DFT results

TaRh$_2$Ru [P4/mmm, #123] was studied in r2SCAN, where its density equals 14.03 g/cm³, its mean distance to the nearest neighbour equals 2.721 Å, its lattice constant a equals 3.848 Å, its lattice constant c equals 3.900 Å and its mean distance from the Ru site to its 12 nearest neighbours equals 2.733 Å.
Be$_4$Se$_3$O [Amm2, #38] was studied in DD-r2SCANH, where its calculated smallest direct gap equals 2.516 eV.
TaGa [P2$_1$/m, #11] was studied in r2SCAN+rVV10+SOC, where its density of states within about 0.4 eV of the Fermi level equals 0.221 states/eV per atom.
AlN [R3m, #160] (ε_[0001] = -0.8%, uniaxial) was studied in PBEsol+D3(BJ), where its volume equals 10.3 Å³/atom. In experiments on unstrained AlN (P63mc), the volume is 10.43 Å³/atom (diffraction).